Computed values

We ran PET-OMat-S (machine-learned potential) on Cs2CoSe2 (No. 72) ((100) in-plane biaxial strain of -1.6%) (remark: not the ground state) and found that its energy relative to the unstrained cell is 1.940 meV/atom and its mean in-plane stress, positive in tension is -0.547 GPa.
We ran PBE+D3(BJ) on Ti2P2As3I3 (No. 8) (+3% strain applied along the [010] axis) and found that its lattice constant a is 6.880 Å, its lattice constant b is 11.44 Å, its lattice constant c is 6.459 Å, its density is 5.172 g/cm³, its mean distance to the nearest neighbour is 2.445 Å and its shortest distance from As to its first shell of neighbours is 2.247 Å.
When Sn2SSe (Pmn21) (-0.5% uniaxial strain along [001]) is calculated with rev-vdW-DF2, the volume is 26 Å³ per atom.
We ran PET-OMat-S (machine-learned potential) on BaMnSb2 (No. 139) and found that its volume is 31 Å³ per atom. As measured, it has a volume of 31.22 Å³/atom (diffraction).